Crystal	Symmetry	System	experiment	Method	Remark	Result
tetragonal ordered Cs₀.₅Rb₁.₅Te	#115	-	-	DFT (PBEsol)	-	incompressibility 12 GPa
monoclinic Hf₂S₄SeSnTe	#8	shear strain of +2.25% between the [100] and [010] directions	-	r2SCAN+D3(BJ)	-	average nearest-neighbor distance ⟨dNN⟩ 2.570 Å; minimum first-shell distance around Te 2.887 Å; largest Te–ligand distance in the first coordination shell 2.985 Å
monoclinic MoNi	#11	-	-	mBEEF	doubtful	average band velocity magnitude at EF 3.411 10⁵ m/s
BaAg2SnS4	I222	-	-	r2SCAN meta-GGA	without LO-TO splitting	highest phonon wavenumber at q = 0 (without LO–TO splitting) 348 cm^-1
tetragonal Ag₉Li	#123	-	-	DFT (PBEsol)	-	incompressibility 92 GPa
monoclinic MoNbSi₄	#12	-	-	PET-OMAD-S (machine-learned potential)	-	incompressibility 178 GPa
rock-salt SrS	Fm-3m	+0.8% uniaxial strain along [111]	unstrained SrS (Fm-3m): volume = 27.14 Å³/atom (diffraction)	r2SCAN meta-GGA	-	average volume per atom 27.7 Å³/atom
hexagonal AlBaSn	#187	-	-	RPA@r2SCAN	-	E_form -0.57 eV per atom
rhombohedral As₂SSe₂	#166	ε_biax = +3% in the (0001) plane	-	r2SCAN+D3(BJ)	-	E(ε) − E(0) 16.38 meV/atom; average in-plane normal stress (+ tensile, − compressive) 3.809 GPa
Li3AsSe3S	Cm	on the lattice of Li3SbSe3S	-	DFT (PBEsol)	-	lowest Γ-point phonon frequency excluding acoustic modes (imaginary reported as negative) 53.65 cm^-1
monoclinic O₈P₂SrTa	#12	-	-	DFT (PBEsol)	-	average volume per atom 13.5 Å³/atom
monoclinic Al₂N₄ScY	#12	ε_biax = +1.2% in the (010) plane	-	r2SCAN meta-GGA	doubtful: two programs disagree under PBEsol	largest N–ligand distance in the first coordination shell 2.518 Å
orthorhombic Au₈HfW	#65	-	-	OFR2	-	theoretical band gap 0.00 eV
hexagonal InNi₃	#194	-	-	AM05	-	density of electronic states g(E) within roughly 0.2 eV on either side of the Fermi level 1.175 states/eV per atom; spin polarisation in the vicinity of the Fermi level -34.63 %; maximum site-projected spin moment 0.161 Bohr magnetons
orthorhombic LaNaSSe₂Sr	#63	-	-	PET-OMAD-S (machine-learned potential)	-	lowest Γ-point phonon frequency excluding acoustic modes (imaginary reported as negative) 36.78 cm^-1
tetragonal AgAuSn	#107	-	-	DFT (PBEsol)	-	E_form -0.09 eV per atom
1T-VSe2	P-3m1	-1.6% biaxial strain in the (0001) plane	-	r2SCAN+D3(BJ)	-	density of electronic states g(E) within roughly 0.2 eV on either side of the Fermi level 0.526 states/eV per atom; average band velocity magnitude at EF 1.908 10⁵ m/s; spin polarisation in the vicinity of the Fermi level 74.60 %; maximum site-projected spin moment 1.266 Bohr magnetons; E(ε) − E(0) 4.670 meV/atom; average in-plane normal stress (+ tensile, − compressive) -2.308 GPa
tetragonal LiMgNaTe₂	#119	-	-	r2SCAN meta-GGA	-	directionally averaged hole effective mass (harmonic mean) 0.594 m₀
trigonal Cd₄SeTe₅Zn₂	#156	-	-	r2SCAN+rVV10+SOC	-	theoretical direct gap Eg,dir 0.660 eV
rhombohedral F₆HgPd	#148	-	-	PBEsol+U	doubtful	directionally averaged hole effective mass (harmonic mean) 3.058 m₀
monoclinic KLa₂NbO₆	#12	-	-	WC	doubtful: it includes the strain energy of another functional's geometry	E_form -3.06 eV per atom
orthorhombic ordered GaP₀.₂₅Sb₀.₇₅	#38	-	-	mTASK	-	theoretical band gap 0.22 eV
Ba2Mn2FeCoP4	C222	at 9 GPa	-	HSE06 hybrid DFT	-	theoretical band gap 0.00 eV
wurtzite TeZn	-	shear strain of +1.12% between the [1-100] and [11-20] directions	-	bond-order (force field)	-	E(ε) − E(0) 0.227 meV/atom; shear stress component 0.237 GPa